DFT results

We ran DFT-r2SCAN on Ru5Nb3B2 (space group P4/mbm, tetragonal) and found that its rigidity modulus is 159 GPa and its Young's modulus is 403 GPa. When the Pd13Te2 (-211) surface (space group P-1, triclinic) is calculated with DFT-r2SCAN, the electron work function is 5.0 eV. We ran r2SCAN+DMFT at 600 K on Ti2MnO4 (space group Fd-3m, cubic) (double counting: following, kelvin: 600) and found that its relative DMFT spectral weight of the magnetic ions at the poorer gap edge (taken as 0 for no gap or a gap set by a wide band) is 0.00 %. When Pd4RbS2 (space group Cmmm, orthorhombic) is calculated with DFT-r2SCAN, the bulk modulus B is 54 GPa. When the Ir2Ge3 (11-23) surface (space group R-3c, rhombohedral) is calculated with DFT-r2SCAN, the electron work function is 4.7 eV. When half-Heusler MgNiSb (space group F-43m) is calculated with DFT-r2SCAN, the rigidity modulus is 51 GPa and the Young's modulus is 128 GPa. We ran r2SCAN+rVV10, at 0 K, by one route on B3 BeTe and found that its P_sp is 0 μC/cm². We ran DFT-r2SCAN on Pt2Cu5 (space group C2/m) and found that its formation energy per atom is -0.1 eV atom⁻¹. We ran DFT-r2SCAN on Pt3Se2 (space group R32, rhombohedral) and found that its atomic volume is 19 Å³/atom. We ran r2SCAN+rVV10 on GaIrBa2 (space group R3m, rhombohedral) and found that its bulk modulus B is 21 GPa. When InZnAsTe (space group R3m, rhombohedral) is calculated with HSE06+D3, the magnetic moment per atom is 0.0 μB/atom. We ran DFT-r2SCAN on ScGa7N8 (space group Cm) and found that its formation energy per atom is -0.8 eV atom⁻¹. We ran DFT-r2SCAN on Heusler Co2HfSn (space group Fm-3m) and found that its atomic volume is 15 Å³/atom. In experiments on it, the volume is 15.03 Å³/atom (diffraction). We ran time-dependent LDA on Mg3SeS2 (space group P-3m1, trigonal) and found that its main EELS peak energy (TDDFT) is 17.3 eV. We ran r2SCAN, for the best-conducting or the mean polarisation on MnMoV6 (space group R-3m, rhombohedral) (remark: above a zero of ε1 at 2.10 eV that is too damped to count) and found that its E_pl of the lowest plasmon mode (best-conducting or average polarization) is 10.51 eV. We ran DFT-HSE06 on HfTi3O8 (space group P-1) and found that its calculated smallest direct band-gap energy E_g,dir is 4.18 eV. When AlGa2Fe6 (space group C2/m, monoclinic) is calculated with DFT-r2SCAN, the bulk modulus B is 144 GPa. We ran r2SCAN0 on PtBa4O6 (space group R-3c, rhombohedral) and found that its atomic volume is 17 Å³/atom. As measured, it has a volume of 17.26 Å³/atom (diffraction). We ran DFT-r2SCAN on Cu2La3Ge4 (space group P-62m, hexagonal) and found that its magnetic moment per atom is 0.1 μB/atom. We ran DFT-r2SCAN on Ti3O5 (space group C2/m) (wavelength: 633, thickness: 10) (remark: only rough, in a semimetal) and found that its E_p,mid/E_p,max of the three principal plasma energies is 0.37. When GaNaO2 (space group Pna21, orthorhombic) is calculated with an optimally tuned hybrid (PBE-based, with a spin-orbit correction), the calculated energy difference ΔE_g between the smallest direct and fundamental band gaps using the optimally tuned (OT) hybrid is 0.00 eV. When LiMn2(PO4)(P2O7) (space group C2) is calculated with DFT-r2SCAN, the bulk modulus B is 73 GPa. When In3Pt2 (space group P-3m1, trigonal) is calculated with DFT-r2SCAN, the magnetic moment per atom is 0.0 μB/atom. When the PtPa2 (130) surface (space group Fmmm, orthorhombic) is calculated with DFT-r2SCAN, the electron work function is 3.5 eV.